Computed values

Q: What does SCAN give for Hf2TiRuN4 (Pmmm)?
A: The volume is 10.6 A^3/atom.

Q: What does PET-OMat-S (machine-learned potential) give for face-centered cubic platinum?
A: The volume is 15.6 A^3/atom.
Experimentally, it has a volume of 15.08 Å³/atom (diffraction).

Q: What does AM05 give for Ti4CN3 (Cmmm) ((100) plane strained biaxially by +1%)?
A: The volume is 9.6 A^3/atom.

Task: estimate the DFT-PBEsol result for HfZrN (Pm) (-1.5% biaxial strain in the (001) plane).
Answer: volume 15.3 A^3/atom

Q: What does PET-OMat-S (machine-learned potential) give for Mg2CdZnO4 (P3m1) (P3m1 configuration, 10% heteroatomic pairs)?
A: The volume is 13.4 A^3/atom.

Q: What does PET-MAD-S 1.6+D3(BJ) (machine-learned potential) give for Tl4Ga4S3Se5 (P3m1) ((0001) plane strained biaxially by -1%)?
A: The volume is 26.0 A^3/atom.

Q: What does DFT-PBEsol give for TiSi3O8 (P3) (under 1.5 GPa pressure)?
A: The volume is 16.6 A^3/atom.

Q: What does PET-MAD-S 1.6 (machine-learned potential) give for PdAg2ZnAl4 (Amm2)?
A: The volume is 16.0 A^3/atom.

Q: What does DFT-PBEsol give for Pt2Pd3RuSi3 (Pm) (uniaxially strained by -0.75% along [100])?
A: The volume is 14.1 A^3/atom.

Q: What does DFT-PBE give for Pm (Fm-3m)?
A: The volume is 34.1 A^3/atom.

Task: estimate the DFT (LDA) result for GeSiS4 (I-4).
Answer: volume 21.4 A^3/atom

Q: What does GFN1-xTB (tight binding) give for ordered Ge0.75Si0.25 (P63mc)?
A: The volume is 23.7 A^3/atom.